## ordered HgSe$_{0.25}$Te$_{0.75}$ [I$\bar{4}$2m]
PET-MAD-S 1.6 (machine-learned potential) results
lowest zone-center optical phonon frequency (negative if imaginary): 24.66 cm-1

## Al$_2$O$_6$ScY [P2$_1$/c]
SevenNet-0+D3(BJ) (machine-learned potential) results
E$_{form}$: -3.21 eV per atom

## ordered RuGe$_{0.5}$Si$_{0.5}$ [P2$_1$], ε = +1.6% along [010], all other strain components zero
HSE06@PBE results
remark: doubtful: the step to a band edge, which was taken from another method's bands, may not hold here
calculated energy gap: 0.20 eV
measured: unstrained RuGe0.5Si0.5 (alloy, P213): band gap = 0.2 eV (electrical transport)

## K6Na8Mn2O9 [P-3]
PBE+U results
lattice parameter a: 7.174 Å
lattice constant c: 9.858 Å

## HfSe$_4$Sn [P$\bar{3}$m1]
HSE results
calculated smallest direct gap: 1.645 eV

## Fe$_3$Mg$_8$Sn [P6$_3$cm]
GGA-PBE results
net magnetic moment μ: 0.00 μB per atom

## PtS$_2$Se$_2$Ta [P$\bar{3}$m1]
GGA-PBE results
mean density of states in a window of roughly ±0.2 eV centred on E$_F$: 0.338 states/eV per atom

## ordered Al$_{0.5}$Ga$_{0.5}$N [P3m1]
optB86b-vdW results
electron effective mass: 0.24 m_e

## As$_3$Ga$_3$In$_2$N$_2$ [Imm2]
r²SCAN+D3(BJ) results
average volume per atom: 19.3 A^3/atom

## GeSe, sheet, +3% biaxial strain in its plane
LDA results
EA: 3.82 eV

## ferroelectric LiO$_3$Ta
LDA results
average volume per atom: 10.2 A^3/atom
measured: volume = 10.57 Å³/atom (293 K, diffraction)

## ZrS2 [Pca21], +0.75% uniaxial strain along [100]
RPBE results
hole effective mass m$_h$* harmonically averaged over directions: 0.367 m_e

## HfSnS4 [P-3m1], -0.8% biaxial strain in the (0001) plane
GW (G₀W₀@PBE) results
calculated smallest direct gap: 2.473 eV

## HfSi5N8 [I-4]
PET-OMat-S (machine-learned potential) results
remark: without LO-TO splitting
highest-frequency Γ mode without LO–TO splitting: 934 cm-1

## O$_6$PbSrZr$_2$ [Pmm2]
r²SCAN results
remark: doubtful: it includes the strain energy of another functional's geometry
E$_{form}$: -3.18 eV per atom

## NbO$_4$Sc [P$\bar{4}$m2], at 20 GPa
GGA-PBEsol results
average volume per atom: 9.6 A^3/atom

## Br$_8$CdNa$_6$ [Fm$\bar{3}$m]
PBE+D3 results
remark: doubtful
hole effective mass m$_h$* harmonically averaged over directions: 1.849 m_e

## Ba2TiMoO6 [P4/mmm], -1.5% biaxial strain in the (001) plane
RPBE results
mean density of states in a window of roughly ±0.2 eV centred on E$_F$: 0.232 states/eV per atom

## S$_2$Ti [P$\bar{3}$m1], -1.2% (0001) biaxial strain
LDA results
average volume per atom: 16.9 A^3/atom
measured: unstrained S2Ti (P-3m1): volume = 19.14 Å³/atom (diffraction)

## SnSi6C7 [R3m], +2.25% shear strain between [0001] and [1-100]
GGA-PBE results
E(ε) − E(0): 2.386 meV/atom
shearing stress (τ): 3.019 GPa

## Al$_2$GaN$_3$ [Immm], uniaxially strained by +1.6% along [100]
CHGNet 0.3.0+D3(BJ) (machine-learned potential) results
E(ε) − E(0): 1.859 meV/atom
σ (uniaxial, tension positive): 4.109 GPa

## CdGa$_4$O$_8$Zn [F$\bar{4}$3m], uniaxially strained by +2.4% along [110]
GFN1-xTB (tight binding) results
average volume per atom: 12.0 A^3/atom

## CdI$_2$, freestanding sheet, strained +2.25% along both in-plane axes
SCAN results
lowest zone-center optical phonon frequency (negative if imaginary): 53.25 cm-1

## Ag$_2$AsBa$_2$P [P$\bar{6}$m2]
SevenNet-0 (machine-learned potential) results
bulk modulus K: 46 GPa